Simulation summary

* LaVMnP2 (I-4m2), on the lattice of SrVMnP2: HSE (remark: doubtful) computed E_gap 0.00 eV
* AgRuF6 (R-3), uniaxial strain ∥ [0001]: +2.4%, transverse dimensions constant: PBEsol0 computed E_gap 3.07 eV
* Au4SrSb4 (I4/m): vdW-DF-cx computed E_gap 0.00 eV
* Al3B2P5 (I-4m2), on the lattice of Al3B2As5: GGA-PBEsol computed E_gap 0.72 eV
* Co3PO8 (R-3m), at 20 GPa: HSE computed E_gap 0.00 eV
* HgAgRbTe2 (I-4m2): HSE computed E_gap 0.87 eV
* Bi2O2Se (I4/mmm), uniaxially strained by -1.5% along [100]: r²SCAN0 computed E_gap 2.05 eV
* FeSi2 (Cmce), -1.5% biaxial strain parallel to (100): TASK computed E_gap 1.12 eV; vs experiment: unstrained FeSi2 (orthorhombic β, Cmce): band gap 0.85 eV (298 K, direct)
* Ge2Sn3C3 (Pm), uniaxial strain ∥ [100]: +1.5%, transverse dimensions constant: rVV10 computed E_gap 0.00 eV
* Al4Pd2CaSrSi2 (C2): GGA-PBEsol computed E_gap 0.00 eV
* SnGeGa4Se8 (R3m), constrained to the SnGeIn4Se8 lattice: HSE computed E_gap 0.00 eV
* CuNiCo5 (I4mm): PBEsol+DMFT computed E_gap 0.00 eV
* scheelite-type BaWO4 (I41/a), -2.4% uniaxial strain along [001]: DFT-LDA computed E_gap 4.65 eV
* Ga2NiS4 (C2/m): r²SCAN+D3(BJ) computed E_gap 0.97 eV; vs experiment: Ga2NiS4 (trigonal layered, P-3m1): optical gap 1.5 eV (single crystal, reflectance with Kramers-Kronig analysis)
* Al2NiCo3 (Cm): OFR2 computed E_gap 0.00 eV
* Mg4Ca3BaSb4H4 (I4mm): HSE computed E_gap 0.83 eV